DFT results

- BiInSe₃ (space group C2/m): HSE06@PBE theoretical band gap Eg 0.75 eV; vs experiment: BiInSe3 (alloy, R-3m): band gap 0.85 eV (film, optical)
- NaCuO₂ (010) (space group C2/m), t_film = 8.3 Å: DFT (PBEsol) theoretical band gap Eg 0.51 eV
- MgBe₃O₄ (space group Cm): PBE0@PBE theoretical band gap Eg 8.00 eV
- KLaHf₂O₆ (space group Imm2): DFT (PBE) theoretical band gap Eg 4.01 eV
- ordered In₀.₂₅Ga₀.₇₅P₀.₇₅As₀.₂₅ (space group Amm2): revPBE+D3(BJ) theoretical band gap Eg 0.44 eV
- AgCo₃ (111) (space group Pm3̄m), t_film = 8.5 Å: DFT (PBE) theoretical band gap Eg 0.00 eV
- rutile MoO₂ (space group P4₂/mnm): r2SCAN+rVV10 theoretical band gap Eg 0.00 eV
- GeSe, nanosheet: hybrid DFT (HSE06) theoretical band gap Eg 1.67 eV
- ordered Mg₀.₅Zn₀.₅O (112̄0) (space group R3̄m), t_film = 9.1 Å: DFT (PBE) theoretical band gap Eg 1.06 eV; vs experiment: Mg0.5Zn0.5O (alloy, P63mc): band gap 4.5 eV (film)
- SrI2 (space group Pnma), (001) surface, 8.5 Å film: DFT (PBE) theoretical band gap Eg 2.30 eV
- fcc In (001), t_film = 21.1 Å: DFT (PBE) theoretical band gap Eg 0.00 eV; vs experiment: bulk In (phase not stated): band gap 0 eV (a metal, no gap)
- WNbS2Te2 (space group P3m1): r2SCAN+rVV10+SOC theoretical band gap Eg 0.00 eV
- 3C-SiC (110) (space group F4̄3m), H-passivated thin film, t = 7.7 Å: GLLB-SC theoretical band gap Eg 3.53 eV; vs experiment: bulk SiC (3C, F-43m): band gap 2.36 eV (298 K)
- Mn₂FeNi (110) (space group P4/mmm), t_film = 8.0 Å: DFT (r2SCAN) theoretical band gap Eg 0.00 eV
- InGaAlAs₃, slab cut parallel to the (112̄0) plane, thickness t ≈ 8 Å (ordered-cell indices), P substitution at the outermost As sites: DFT-LDA theoretical band gap Eg 1.04 eV
- zinc-blende GaAs (space group F-43m), (110) surface, 12.2 Å film: HSE06@PBE theoretical band gap Eg 1.46 eV; vs experiment: bulk GaAs (ZnS type, F-43m): band gap 1.35 eV (298 K)
- ordered Hf₀.₅Ti₀.₅O₂ (space group I4̄m2): PBE0 theoretical band gap Eg 4.48 eV; vs experiment: Hf0.5Ti0.5O2 (orthorhombic, Pbcn): optical gap 3.42 eV (film, as deposited, indirect allowed transition, XPS Hf:Ti 0.48:0.52, optical absorption)
- 2H-WTe₂: HSE06@PBE theoretical band gap Eg 1.19 eV; vs experiment: WTe2 (Pmn21): band gap 0.07 eV (nanostructure, 1 layer, micro-focus laser ARPES at 30-40 K)
- W₂MoSi₆ (space group C222): hybrid DFT (HSE06) theoretical band gap Eg 0.33 eV
- ordered Ga₀.₅Al₀.₅N (110) (space group P4/mmm), t_film = 6.2 Å: DFT (PBE) theoretical band gap Eg 0.49 eV
- WSeTe (space group Pm), nanosheet, 1 layer thick: HSE06@PBE theoretical band gap Eg 1.71 eV
- GaAlO₃ (112̄0) (space group R3c), t_film = 9.8 Å: HSE06@PBE theoretical band gap Eg 3.96 eV; vs experiment: GaAlO3 (alloy, R-3c): band gap 6.45 eV (film, XPS energy-loss onset)
- hcp Pb (0001) (space group P6₃/mmc), t_film = 17.5 Å: DFT (PBE) theoretical band gap Eg 0.00 eV; vs experiment: bulk Pb (phase not stated): band gap 0 eV (a metal, no gap)
- ordered MoSe₁.₅Te₀.₅ (space group Cm), nanosheet, 2 monolayers: HSE06@PBE theoretical band gap Eg 1.42 eV; vs experiment: MoSe1.5Te0.5 (alloy, P63/mmc): optical gap 1.42 eV (1 layer, photoluminescence peak)
- La₂YH₆F₃ (space group R3̄m): hybrid DFT (HSE06) theoretical band gap Eg 3.01 eV
- InN (112̄0), t_film = 5.4 Å: DFT (PBE) theoretical band gap Eg 0.38 eV; vs experiment: bulk InN (P63mc): band gap 0.7 eV (approximate)
- Pt (space group Fm-3m), (111) surface, 6.9 Å film: DFT (PBEsol) theoretical band gap Eg 0.00 eV; vs experiment: bulk Pt (Fm-3m): band gap 0 eV (a metal, no gap)
- B19 MoIr: DFT (PBE) theoretical band gap Eg 0.00 eV; vs experiment: band gap 0 eV (a metal, no gap)
- ordered In₀.₅Ga₀.₅P₀.₅As₀.₅ (space group Pmc2₁): DFT (r2SCAN) theoretical band gap Eg 0.96 eV
- ordered RbCl₀.₅Br₀.₅ (space group P4/mmm): HSE06@PBE theoretical band gap Eg 5.58 eV
- AlBAs2 (space group C2/m), (110) surface, 3.5 Å film: DFT-LDA theoretical band gap Eg 0.22 eV
- ZnCdO2 (space group P-4m2): DFT-LDA theoretical band gap Eg 0.00 eV